ZnGaAsS in R3m by r2SCAN+rVV10 → mean atomic volume 21 Å³/atom
Mn2Ni5Ge in P4/mmm, #123 by r2SCAN → mean atomic volume 11 Å³/atom
Cu2GeSeS2 in Cmc21, #36 by r2SCAN → mean atomic volume 19 Å³/atom
LaMgAg in P-62m, #189 by r2SCAN → mean atomic volume 26 Å³/atom
NaCdVO4 in Cmcm by r2SCAN → mean atomic volume 13 Å³/atom [experimental value: volume = 13.19 Å³/atom (diffraction)]
Pb4Ti2Sb2O13 in P1, #1 by r2SCAN+rVV10 → mean atomic volume 13 Å³/atom
Zr2Ga in I4/mcm, #140 by r2SCAN → mean atomic volume 20 Å³/atom [experimental value: volume = 20.39 Å³/atom (diffraction)]
Ba2Bi2O2Te3 in C2/m by r2SCAN+rVV10 → mean atomic volume 30 Å³/atom
Au2I3Cl in P-1, #2 by r2SCAN+rVV10 → mean atomic volume 34 Å³/atom
Al3Se in R-3m, #166 by r2SCAN+rVV10 → mean atomic volume 19 Å³/atom
Li2ZnSiTe4 in I-4, #82 by r2SCAN+rVV10 → mean atomic volume 29 Å³/atom
FeNbO4 in I41md, #109 by r2SCAN+U → mean atomic volume 11 Å³/atom [experimental value: FeNbO4 (P2/c): volume = 10.82 Å³/atom (diffraction)]